Within PET-OMat-S (machine-learned potential), Cr3Si (Pm-3n) (-1.2% biaxial strain in the (001) plane) (remark: without LO-TO splitting) is found to have an ω_max(Γ) of 436 cm-1.
Within OFR2, Ir5In (P-62m) is found to have an atomic volume of 15.1 Å³ per atom.
ordered PbSe0.6Te0.4 (C2/m) was studied in r²SCAN+rVV10, where its atomic volume equals 30.9 Å³ per atom.
Within HISS, LiSe8 (P-1) is found to have an electronic DOS in a window of about ±0.2 eV centered on the Fermi energy of 0.167 states/eV per atom.
palladium(II) selenide (P42/mmc) (at 3 gigapascals) was studied in HSE06 (remark: doubtful), where its calculated smallest direct gap equals 0.896 eV.
Within PET-OMat-S (machine-learned potential), CaPtIn5 (P4/mmm) is found to have a shear modulus (VRH average) of 23.79 GPa, an aggregate Young's modulus Y (VRH) of 62.37 GPa, a single-crystal elastic constant C11 of 94.62 GPa, a single-crystal elastic constant C12 of 31.56 GPa, a single-crystal elastic constant C13 of 39.46 GPa and a single-crystal elastic constant C33 of 84.81 GPa.
Zn3STe2 (P3m1) was studied in GGA-PBEsol, where its atomic volume equals 24.9 Å³ per atom.
Within GGA-PBEsol, KNaCdSiS2Se2 (P1) is found to have a m_e* of 0.22 m_e.
In the lab, CdO (Fm-3m) shows a smallest direct gap of 2.29 eV (polycrystal, Burstein-shifted, degenerate n-type, 0.9-1.6e20 electrons per cm3, photocurrent quantum-yield spectra). rock-salt cadmium(II) oxide (+0.8% equibiaxial strain in (001)) was studied in HSE06, where its calculated smallest direct gap equals 2.197 eV, its E(ε) − E(0) equals 0.986 meV per atom and its direction-averaged in-plane stress σ_ip (positive for tension) equals 1.492 GPa.
Experimentally, CaAg2Ge2 (I4/mmm) has a volume of 20.49 Å³/atom (diffraction). CaAg2Ge2 (I4/mmm) was studied in TM, where its atomic volume equals 19.8 Å³ per atom.
Within r²SCAN, lanthanum orthoantimonate (I41/a) is found to have a lowest optical-branch frequency at the BZ center (negative for an imaginary mode) of 85.10 cm-1, an average high-frequency dielectric constant of 4.033, a n_∞ (orientational average) of 2.008 and a signed birefringence (n_ε − n_ω) of -0.021.
Within LAK, Au3VTe4 (P-43m) (on the lattice of Ag3VTe4) is found to have a calculated smallest direct gap of 0.718 eV.
HfNb2C2 (Immm) was studied in r²SCAN, where its lowest optical-branch frequency at the BZ center (negative for an imaginary mode) equals 131.2 cm-1.
tantalum diselenide (P-6m2) ((0001)-plane biaxial strain: -3%, cell clamped out of plane) was studied in rVV10 (remark: without LO-TO splitting), where its ω_max(Γ) equals 269 cm-1.
Cs2Rb3KAt6 (Cm) was studied in HSE06, where its average distance d_avg from K to the 6 nearest atoms equals 3.731 Å and its average distance d_avg from Rb to the 6 nearest atoms equals 3.817 Å.
CsHgInI6 (P312) was studied in PET-MAD-S 1.6 (machine-learned potential), where its single-crystal elastic constant C44 equals 4.60 GPa, its Hill-averaged Poisson ratio equals 0.378, its longitudinal sound speed in the polycrystalline material equals 1.897 km s⁻¹, its speed of sound (shear waves, polycrystal) equals 0.840 km s⁻¹ and its θ_D from the mean sound velocity equals 76.99 K.
Within PET-MAD-S 1.6 (machine-learned potential), SrCdSi (P63/mmc) is found to have a lowest optical-branch frequency at the BZ center (negative for an imaginary mode) of 65.53 cm-1.
TaWPd2 (P4mm) was studied in PET-MAD-S 1.6 (machine-learned potential) (remark: without LO-TO splitting), where its ω_max(Γ) equals 182 cm-1.
ordered CuIn0.5Ga0.5Se0.5S1.5 (Cm) was studied in HSE06, where its hole eff. mass (directional harmonic avg.) equals 0.390 m_e and its alloy formation enthalpy from the I-42m parent compounds Cu2InGaS4 and Cu2InGaSe4 equals 4.150 meV per atom.
Within GGA-PBEsol, CoNiCuSn2 (P3m1) (-1% biaxial strain in the (11-20) plane) is found to have an atomic volume of 15.2 Å³ per atom.
Ta3W2Co (P4/mmm) was studied in EAM (force field) (remark: without LO-TO splitting), where its ω_max(Γ) equals 208 cm-1.
Within rev-vdW-DF2, CaZr2Pt2 (I4/mmm) is found to have an atomic volume of 23.0 Å³ per atom.
Within HSE06, Ag2SbAlTe4 (I-4) is found to have a m_e* of 0.53 m_e.
L10 VIr was studied in r²SCAN, where its heat of formation equals -0.55 eV atom⁻¹.